Calculated properties

the Ba-Ca-Zn compound BaCa2Zn3 (P4/mmm) was studied in r2SCAN meta-GGA, where its cell volume per atom equals 27 Å3/atom.
Experimentally, Bi2TeO5 (Aem2) has a volume of 16.48 Å³/atom (diffraction). Bi2TeO5 (P2_1/c) was studied in r2SCAN meta-GGA, where its cell volume per atom equals 17 Å3/atom.
the Sc-Al compound Sc8Al (I4/mmm) was studied in r2SCAN meta-GGA, where its cell volume per atom equals 24 Å3/atom.
the Sr-Mg-Pt compound SrMg9Pt2 (I4_1/amd) was studied in r2SCAN meta-GGA, where its cell volume per atom equals 22 Å3/atom.
SnBiP2 (tin bismuth phosphide) (R-3m) was studied in r2SCAN meta-GGA, where its cell volume per atom equals 23 Å3/atom.
SmIr3B2 (samarium iridium boride) (P6/mmm) was studied in r2SCAN meta-GGA, where its cell volume per atom equals 14 Å3/atom.
Within r²SCAN+rVV10, La4GeSb2Se (P2/m) is found to have a cell volume per atom of 32 Å3/atom.
Within r2SCAN meta-GGA, the Mg-Pd-Cu compound MgPd14Cu (Amm2) is found to have a cell volume per atom of 15 Å3/atom.
the Hf-Cr-Ga compound HfCrGa5 (P4/mmm) was studied in r2SCAN meta-GGA, where its cell volume per atom equals 17 Å3/atom.
Cs6NbP4 (cesium niobium phosphide) (P6_3mc) was studied in r²SCAN+rVV10, where its cell volume per atom equals 40 Å3/atom.
Within r²SCAN+rVV10, BaHfSe3 (barium hafnium selenide) (C2/c) is found to have a cell volume per atom of 28 Å3/atom.
Within r²SCAN+rVV10, Ag2OF3 (P-1) is found to have a cell volume per atom of 14 Å3/atom.
Within r2SCAN meta-GGA, the La-Ir-Pt compound La4IrPt (C2/c) is found to have a cell volume per atom of 32 Å3/atom.
Tl2InGaI4 (P2/m) was studied in r²SCAN+rVV10, where its cell volume per atom equals 40 Å3/atom.
Within r2SCAN meta-GGA, the Sr-Ag-Au compound Sr8Ag3Au2 (Cmmm) is found to have a cell volume per atom of 35 Å3/atom.
Within r2SCAN meta-GGA, LaRhGeN (P4/nmm) is found to have a cell volume per atom of 17 Å3/atom.